First-principles data

Within r2SCAN+rVV10, rhombohedral GeBi$_2$S$_2$Te$_2$ (space group R3m, #160) is found to have a cell parameter a of 4.132 Å, a c lattice constant of 40.33 Å, a volumetric mass density of 6.766 g/cc and a mean nearest-neighbour distance of 2.864 Å.
Within r²SCAN, orthorhombic intermetallic PtNi$_2$ (space group Cmcm, #63) is found to have a cell parameter a of 3.612 Å, a cell parameter along the b axis of 11.03 Å, a c lattice constant of 3.704 Å, a volumetric mass density of 14.07 g/cc and a mean nearest-neighbour distance of 2.535 Å.
Within r²SCAN, trigonal As$_2$O$_3$ (space group P31c, #159) (under 2.5 GPa pressure) is found to have a cell parameter a of 7.587 Å, a c lattice constant of 5.538 Å, a volumetric mass density of 4.761 g/cc, a mean nearest-neighbour distance of 1.799 Å, a shortest O nearest-neighbour distance of 1.793 Å and a d$_{max}$ from O to its first coordination shell of 1.855 Å. As measured, As2O3 (arsenolite, Fd-3m) at ambient pressure has a density of 3.86 g/cm³ (298 K).
MgLaZn2In (space group F222) was studied in r²SCAN, where its cell parameter a equals 6.245 Å, its cell parameter along the b axis equals 6.263 Å, its c lattice constant equals 11.50 Å, its volumetric mass density equals 6.037 g/cc, its mean nearest-neighbour distance equals 2.750 Å and its mean separation ⟨d⟩ between lanthanum and its 16 closest neighbors equals 3.491 Å.
Within r2SCAN+D3(BJ), rhombohedral ZrS$_2$ (zirconium sulfide) (space group R$\bar{3}$m, #166) is found to have a cell parameter a of 3.673 Å, a c lattice constant of 35.43 Å, a volumetric mass density of 3.738 g/cc and a mean nearest-neighbour distance of 2.563 Å. Experiment gives ZrS2 (hexagonal, P-3m1) a density of 3.82 g/cm³ (theoretical density).
Within GGA-PBEsol, galena (PbS) (biaxially strained by -2% in the (111) plane) is found to have a cell parameter a of 5.868 Å, a volumetric mass density of 7.874 g/cc, a mean nearest-neighbour distance of 2.934 Å, a shortest S nearest-neighbour distance of 2.934 Å, a d$_{max}$ from S to its first coordination shell of 2.934 Å and an ε$_{zz}$ (z normal to the (111) plane) of 2.178 %. In experiments on unstrained PbS (cubic, Fm-3m), a = 5.91 Å. In experiments on unstrained PbS (rock salt, Fm-3m), the density is 7.6 g/cm³ (300 K).
titanite-type CaGe$_2$O$_5$ (space group C2/c, #15) (biaxially strained by -2% in the (001) plane) was studied in r²SCAN, where its cell parameter a equals 6.427 Å, its cell parameter along the b axis equals 8.611 Å, its c lattice constant equals 6.910 Å, its volumetric mass density equals 4.968 g/cc, its mean nearest-neighbour distance equals 1.829 Å and its shortest Ca nearest-neighbour distance equals 2.257 Å. Experiment gives unstrained CaGe2O5 (phase not stated) a density of 4.86 g/cm³.
Within r²SCAN, trigonal BaSi$_2$ is found to have a cell parameter a of 4.057 Å, a c lattice constant of 5.379 Å, a volumetric mass density of 4.191 g/cc and a mean nearest-neighbour distance of 2.733 Å. Measurements on BaSi2 (P-3m1) find a = 4.065, c = 5.347 Å (polycrystal, powder XRD) and a density of 4.26 g/cm³ (high-pressure form, EuGe2 type).
orthorhombic CoGe$_2$ (cobalt germanide) (space group Cmce, #64) (biaxially strained by +3% in the (100) plane) was studied in r²SCAN, where its cell parameter a equals 10.56 Å, its cell parameter along the b axis equals 5.772 Å, its c lattice constant equals 5.774 Å, its volumetric mass density equals 7.707 g/cc, its mean nearest-neighbour distance equals 2.482 Å and its shortest Co nearest-neighbour distance equals 2.469 Å. In the lab, unstrained CoGe2 (face-centered orthorhombic) shows a density of 7.5 g/cm³.
rhombohedral intermetallic RuCuAl$_4$ (space group R$\bar{3}$m, #166) was studied in r²SCAN, where its cell parameter a equals 4.083 Å, its c lattice constant equals 20.31 Å, its volumetric mass density equals 4.630 g/cc and its mean nearest-neighbour distance equals 2.501 Å.
rhombohedral GaAlB$_2$N$_4$ (space group R3m, #160) (under 6 GPa pressure) was studied in r²SCAN, where its cell parameter a equals 2.843 Å, its c lattice constant equals 28.14 Å, its volumetric mass density equals 4.408 g/cc, its mean nearest-neighbour distance equals 1.653 Å, its shortest N nearest-neighbour distance equals 1.506 Å and its d$_{max}$ from N to its first coordination shell equals 1.920 Å.
Within HSE, K2Ag2ThS4 (space group C2/m) (-1.6% uniaxial strain along [100]) is found to have a cell parameter a of 14.91 Å, a cell parameter along the b axis of 4.193 Å, a c lattice constant of 7.757 Å, a volumetric mass density of 4.779 g/cc, a mean nearest-neighbour distance of 2.743 Å and a shortest Ag nearest-neighbour distance of 2.536 Å.
Within HSE, HfCaNa2Te4 (space group P2/m) ((001) biaxial strain, ε = -0.8%) is found to have a cell parameter a of 7.552 Å, a cell parameter along the b axis of 4.268 Å, a c lattice constant of 7.894 Å, a volumetric mass density of 5.302 g/cc, a mean nearest-neighbour distance of 3.015 Å and a shortest Te nearest-neighbour distance of 2.888 Å.
trigonal Sc$_2$AlN$_3$ (scandium aluminum nitride) (space group P$\bar{3}$m1, #164) was studied in r²SCAN, where its cell parameter a equals 3.091 Å, its c lattice constant equals 7.532 Å, its volumetric mass density equals 4.233 g/cc and its mean nearest-neighbour distance equals 2.165 Å.
Within r2SCAN+D3(BJ), monoclinic PdNiTe$_4$ (palladium nickel telluride) (space group P2/m, #10) is found to have a cell parameter a of 5.190 Å, a cell parameter along the b axis of 3.943 Å, a c lattice constant of 6.868 Å, a volumetric mass density of 7.982 g/cc, a mean nearest-neighbour distance of 2.605 Å and a mean separation ⟨d⟩ between palladium and its 6 closest neighbors of 2.696 Å.
Within r²SCAN, orthorhombic AlBN$_2$ (space group Pmc2$_1$, #26) (biaxially strained by +1% in the (001) plane) is found to have a cell parameter a of 2.853 Å, a cell parameter along the b axis of 5.053 Å, a c lattice constant of 4.530 Å, a volumetric mass density of 3.346 g/cc, a mean nearest-neighbour distance of 1.667 Å and a shortest B nearest-neighbour distance of 1.560 Å.